{"formula": "SrPd₂Zn₂", "sg": "I4/mmm, No. 139", "xc": "r²SCAN+rVV10", "volume [Å3/atom]": 19.1}
{"formula": "TlAlS₂", "sg": "C2/c, No. 15", "xc": "DFT-HSE06", "calculated minimum direct band gap [eV]": 2.55}
{"formula": "Pd₂ZnTl", "sg": "I4/mcm, No. 140", "xc": "DFT-r2SCAN", "magnetization M [μB per atom]": 0.00}
{"formula": "AgAuCl4", "sg": "P21/c", "xc": "DFT-r2SCAN", "volume [Å3/atom]": 24.6, "lab value": "AgAuCl4 (C2/c): volume = 24.88 Å³/atom (diffraction)"}
{"formula": "Bi₂VO₅", "sg": "I4mm, No. 107", "xc": "r²SCAN+rVV10", "energy of the lowest non-ferromagnetic order relative to the ferromagnetic state [meV per magnetic atom]": -30.9}
{"formula": "PdBr₂", "sg": "R3̄m, No. 166", "xc": "DFT-r2SCAN", "ρ [g cm⁻³]": 5.54, "ΔE vs. competing phases [meV atom⁻¹]": 67, "atomization energy per atom [eV atom⁻¹]": 2.62, "lab value": "PdBr2 (P21/c): density = 5.17 g/cm³ (289 K), cohesive energy = 2.47 eV per atom (heats of formation)"}
{"formula": "LiZn₂AlS₄", "sg": "I4̄2m, No. 121", "xc": "DFT-r2SCAN", "formation energy per atom [eV atom⁻¹]": -1.22}
{"formula": "NaIO₃", "sg": "Pnma, No. 62", "xc": "DFT-PBE", "formation energy per atom [eV atom⁻¹]": -0.87, "lab value": "formation enthalpy = -481.8 kJ/mol (298.15 K, National Bureau of Standards evaluation of thermochemical measurements)"}
{"formula": "KLaHf₂O₆", "sg": "I4̄2m, No. 121", "xc": "DFT-r2SCAN", "ρ [g cm⁻³]": 7.69, "ΔE vs. competing phases [meV atom⁻¹]": -2, "atomization energy per atom [eV atom⁻¹]": 6.98}
{"formula": "KLiPbO₂", "sg": "Cm, No. 8", "xc": "HSE06+D3", "volume [Å3/atom]": 16.4}
{"formula": "LuMgSn", "sg": "I4/mmm, No. 139", "xc": "DFT-r2SCAN", "volume [Å3/atom]": 24.3}
{"formula": "U₃Ru₂Si₄", "sg": "P6̄2m, No. 189", "xc": "DFT-r2SCAN", "maximum magnetic moment on an individual atom [μB]": 2.00, "μ0M [T]": 0.00, "magnitude of the spin polarisation of the Fermi-level density of states [%]": 0.0, "energy of the lowest non-ferromagnetic order relative to the ferromagnetic state [meV per magnetic atom]": -28}
{"formula": "TiMnCoSn", "sg": "R3̄m, No. 166", "xc": "DFT-PBEsol", "formation energy per atom [eV atom⁻¹]": -0.29}
{"formula": "V₃Mn₆AlSi₂", "sg": "Immm, No. 71", "xc": "DFT-r2SCAN", "volume [Å3/atom]": 13.3}
{"formula": "PaB₄", "sg": "P4/mbm, No. 127", "xc": "DFT-r2SCAN", "magnetization M [μB per atom]": 0.00}
{"formula": "Ti₅Zn₄B₁₀", "sg": "P3m1, No. 156", "xc": "DFT-PBE", "magnetization M [μB per atom]": 0.00}